Task: estimate the r2SCAN+U result for a neutral O vacancy defect in NiNd2O4 (I4/mmm, #139) (oxygen-rich environment).
Answer: formation energy 4.7 eV

Q: What does r²SCAN give for NaBa3SrSiS4 (I-4)?
A: The volume is 30 Å³/atom.

Q: What does r²SCAN give for Ag2Ba3O5 (Pbca, #61)?
A: The bulk modulus is 77 GPa.

Q: What does HSE give for BeZn2HgO4 (Pmn21, #31)?
A: The calculated band gap is 2.0 eV.

Q: What does r2SCAN+rVV10 give for SnGeSe2 (R3m)?
A: The density is 5.79 g/cm³, the energy above competing phases is 64 meV/atom and the cohesive energy is 3.53 eV/atom.

Task: estimate the r2SCAN+rVV10 result for the (110) facet of InRbTe2 (I4/mcm, #140) (remark: may be polar).
Answer: surface energy 0.8 J/m2

Task: estimate the r²SCAN result for Ni4SnGe (Pmn21) (slab: large).
Answer: adsorption energy of Cl by r2SCAN -1.12 eV

Q: What does r²SCAN give for La6SnGe2S14 (P3)?
A: The density is 4.59 g/cm³, the energy above competing phases is 20 meV/atom and the cohesive energy is 5.11 eV/atom.

Q: What does HSE give for Ga2Se5 (C2/m, #12)?
A: The calculated band gap is 1.8 eV.

Task: estimate the r²SCAN result for the (110) facet of L10 AlTi.
Answer: work function 4.0 eV

Task: estimate the G0W0@r2SCAN result for VCu2RbS4 (Ama2, #40) (start: r²SCAN).
Answer: least direct gap by G0W0 from r2SCAN 2.09 eV and excess of the least direct gap over the band gap by G0W0 from r2SCAN 0.07 eV
In the lab, it shows a band gap of 1.45 eV (optical measurement).

Q: What does HSE give for NbRbB2O6 (Pna21, #33)?
A: The calculated least direct gap is 5.06 eV and the calculated band gap with spin-orbit coupling is 5.05 eV.

Task: estimate the r²SCAN result for Nb3Y2Ge4 (Pnma, #62).
Answer: formation energy -0.8 eV/atom

Q: What does r²SCAN give for the (013) facet of Ir2GeSb (P21/m, #11)?
A: The surface energy is 1.4 J/m2.

Q: What does r²SCAN give for the (010) facet of Al2TlKAs4S10 (P1, #1)?
A: The surface energy is 0.1 J/m2.

Task: estimate the vdW-DF-cx result for W2P (P4/nmm, #129).
Answer: density 15.17 g/cm³, energy above competing phases 122 meV/atom and states at Fermi level 0.44 per eV per atom

Q: What does r²SCAN give for the (012) surface of Ni4Ge3Si (P21/m) (no spin)?
A: The work function is 4.7 eV.

Task: estimate the HSE result for WMg3Cu4O8 (R-3m, #166).
Answer: calculated band gap 1.8 eV

Q: What does r²SCAN give for KSnPS4 (P21)?
A: The net magnetic moment is 0.0 μB/atom.

Q: What does r²SCAN give for beta-AlLiSiO4 (P6422, #181)?
A: The density is 2.34 g/cm³, the energy above competing phases is 37 meV/atom and the cohesive energy is 6.02 eV/atom.
In the lab, AlLiSiO4 (α-eucryptite) shows a density of 2.67 g/cm³.

Q: What does r²SCAN give for the (01-12) facet of Mo3W3Te8 (R-3, #148) (remark: on (01−12), next to Mo and Te)?
A: The energy of H2's fragments side by side in r2SCAN is 0.17 eV.

Q: What does r²SCAN give for Ti8Rb3N12 (P-3m1, #164)?
A: The volume is 13 Å³/atom.

Task: estimate the r²SCAN result for NaCaNd3GeS4 (Cm).
Answer: formation energy -1.9 eV/atom

Task: estimate the r²SCAN result for Ta2Ti3Zn2O13 (P-1, #2).
Answer: density 6.38 g/cm³, energy above competing phases 44 meV/atom and cohesive energy 6.37 eV/atom